HfZrO4 (P-4m2), +1.12% shear strain between [110] and [001] by AM05 -> strain energy 0.167 meV/atom, τ 0.374 GPa
FeIrNi2 (Pmm2), at 3 GPa by DFT (PBE) -> cell volume per atom 12.0 Å^3/atom
Cd3Hg2Zn2Te7 (R3m), +1.5% biaxial strain in the (0001) plane by PW91 -> strain energy 3.333 meV/atom, avg. in-plane stress (+ = tension) 1.091 GPa
Cd4 S1 Se5 Zn2 (P3m1), -1.5% (0001) biaxial strain, out-of-plane dimension fixed by r2SCAN meta-GGA -> mh* (harmonic average over directions) 0.360 m0, strain energy 5.446 meV/atom, avg. in-plane stress (+ = tension) -2.017 GPa
L10 PtZn, -3.6% (001) biaxial strain, out-of-plane dimension fixed by DFT (PBE) -> D(E) averaged from about 0.2 eV below to about 0.2 eV above EF 0.223 states/eV per atom, average Fermi velocity 11.70 10⁵ m/s, strain energy 51.42 meV/atom, avg. in-plane stress (+ = tension) -17.20 GPa
Hf1 O8 Ti1 Zr2 (I-42m), -0.75% biaxial strain parallel to (110) by PET-OMat-S (machine-learned potential) -> cell volume per atom 11.2 Å^3/atom
sphalerite (ZnS), +2.25% shear, axes [001] and [110] by PET-MAD-S 1.6 (machine-learned potential) -> strain energy 1.432 meV/atom, τ 1.057 GPa
Cu3PSb (Pmm2) by PET-MAD-S 1.6 (machine-learned potential) (remark: doubtful: it relaxed to a cell whose proportions differ from the given one's by over 8%) -> cell volume per atom 17.2 Å^3/atom
ordered Cd0.5Zn0.5Te (P63mc) by Stillinger-Weber (force field) -> cell volume per atom 31.0 Å^3/atom
C6 Si5 Ta1 (P3m1), -2.4% biaxial strain parallel to (11-20) by PET-OMat-S (machine-learned potential) -> strain energy 20.19 meV/atom, avg. in-plane stress (+ = tension) -12.43 GPa
Al1 Cu1 (P4/mmm), in the TiAl lattice by DFT (PBEsol) -> mean NN distance 2.796 Å, average distance from the Cu site to its 12 nearest neighbors 2.814 Å
umangite (Cu3Se2), +6.75% shear, axes [001] and [110] by PET-OMat-S (machine-learned potential) -> strain energy 6.654 meV/atom, τ 1.726 GPa
fluorite-type CoSi2, at 10 GPa by DFT-LDA (remark: without LO-TO splitting) -> highest phonon wavenumber at q = 0 (without LO–TO splitting) 379 1/cm
Cd1 Cl8 Li6 (Fm-3m) by DFT (PBE) (remark: doubtful) -> mh* (harmonic average over directions) 1.549 m0
Cd2 Se1 Te2 Zn1 (P3m1), +1.6% (10-10) biaxial strain, out-of-plane dimension fixed by DFT (PBEsol) -> mean NN distance 2.668 Å, shortest Cd–neighbor distance in the first coordination shell 2.657 Å, first-shell Cd bond distance (max.) 2.845 Å
α-CaF2 by DFT (PBEsol) (remark: without LO-TO splitting) -> highest phonon wavenumber at q = 0 (without LO–TO splitting) 320 1/cm; vs observed: highest zone-centre phonon 323 cm⁻¹ (fluorite, single crystal, 300 K, Raman spectroscopy)